First-principles data

We ran r²SCAN+rVV10 on Tl4SSe [C2/m] (-0.8% biaxial strain in the (010) plane) and found that its longest distance from S to its first shell of neighbours is 2.947 Å.

We ran HSE06 hybrid DFT on Gd₂C (digadolinium carbide) [R-3m] (under uniaxial strain of -1% in the [0001] direction) and found that its magnetic moment is 5.15 μB per atom. Experimentally, unstrained Gd2C (anti-CdCl2-type layered rhombohedral, R-3m) has a saturation moment per atom of 5.2 μB (single crystal, 2 K, vibrating sample magnetometry).

We ran HISS on Ta₃VIr₂ [Fmm2] (using the Ta₃VCo₂ cell parameters) and found that its calculated band gap is 0.00 eV.

We ran PET-OMat-S (machine-learned potential) on ZrTiFe₂Ir₂Ga₂ [P-4m2] and found that its volume is 14.3 Å³ per atom.

When Cs₂SnClBr₅ [I4mm] is calculated with GGA-PBEsol, the lowest optical phonon at the zone centre (negative if imaginary) is 28.86 cm⁻¹.

We ran r2SCAN meta-GGA on MgCd [Pmma] and found that its bulk modulus is 51 GPa.

We ran vdW-DF3-opt1 on Ta₃WTi₂C₆ [P-3m1] (under uniaxial strain of -1% in the [11-20] direction) and found that its volume is 10.5 Å³ per atom.

We ran rev-vdW-DF2 on In₅Ga₃Se₇S [P3m1] (+1.6% (0001) biaxial strain) and found that its energy relative to the unstrained cell is 3.372 meV/atom and its mean in-plane stress, positive in tension is 1.227 GPa.

When CaAg₂GeO₄ [I222] is calculated with GGA-PBEsol, the volume is 13.8 Å³ per atom.

When ScHfSn [P4/nmm] is calculated with WC, the calculated band gap is 0.00 eV.

When Sr₂BiSbO₄BrCl [Pm] (pressure: 2 GPa) is calculated with r2SCAN meta-GGA, the volume is 21.2 Å³ per atom.

When Ga₃Se₂S [P3m1] is calculated with PBEsol+D3(BJ), the volume is 22.2 Å³ per atom.

When La₄Au₃Ge [Pmm2] is calculated with WC, the volume is 26.7 Å³ per atom.

When Ti₂Au₂AlIn [P-4m2] is calculated with r²SCAN+rVV10, the hole mass (harmonic mean over directions) is 1.313 m_e.

When CsCuSe [P6₃/mmc] is calculated with GW (G0W0 from HSE06), the calculated smallest direct gap is 1.681 eV.

We ran SevenNet-0 (machine-learned potential) on YAg₃Sb₂ [P-3m1] and found that its formation energy is -0.35 eV per atom.

We ran r2SCAN meta-GGA on In5Sn2 [C2/m] (+0.5% uniaxial strain along [100]) and found that its energy relative to the unstrained cell is 0.049 meV/atom and its uniaxial stress, positive in tension is 0.258 GPa.

When Cu₂ZnSnS₄ (copper zinc tin sulfide) [Pmn2₁] (-2.4% (010) biaxial strain) is calculated with HSE06 hybrid DFT, the lattice constant a is 7.468 Å, the lattice constant b is 6.811 Å, the lattice constant c is 6.178 Å, the density is 4.644 g/cm³, the mean distance to the nearest neighbour is 2.315 Å and the shortest distance from Cu to its first shell of neighbours is 2.294 Å. As measured, unstrained Cu2ZnSnS4 (tetragonal) has a density of 4.55 g/cm³ (calculated from X-ray cell).

We ran MACE-MPA-0 (machine-learned potential) on Sn5Pb2Si3 [Imm2] (remark: doubtful: it relaxed to a cell whose proportions differ from the given one's by over 8%) and found that its volume is 31.6 Å³ per atom.

We ran GGA-PBEsol on TaNiSi [Pnma] and found that its density of states within about 0.4 eV of the Fermi level is 0.560 states/eV per atom.

We ran HISS on VMo₂Mn₆Si₃ [C2/m] and found that its density of states within about 0.4 eV of the Fermi level is 0.587 states/eV per atom.

When Mo₃Pt₅ [Pbam] is calculated with GGA-PBEsol, the bulk modulus is 293 GPa.

When SrCaMgPAs [Cmc2₁] (+1.2% (100) biaxial strain) is calculated with HSE06 hybrid DFT, the calculated smallest direct gap is 2.186 eV, the energy relative to the unstrained cell is 1.877 meV/atom and the mean in-plane stress, positive in tension is 1.020 GPa.

We ran HSE06 hybrid DFT on SiO₂ (silicon dioxide) [Cc] (under +1.5% shear between [010] and [001]) and found that its electron effective mass is 0.57 electron masses. Experimentally, SiO2 (amorphous) has an electron mass of 0.5 m_e (film, tunnelling effective mass, thermally grown thin oxide, Fowler-Nordheim tunnelling).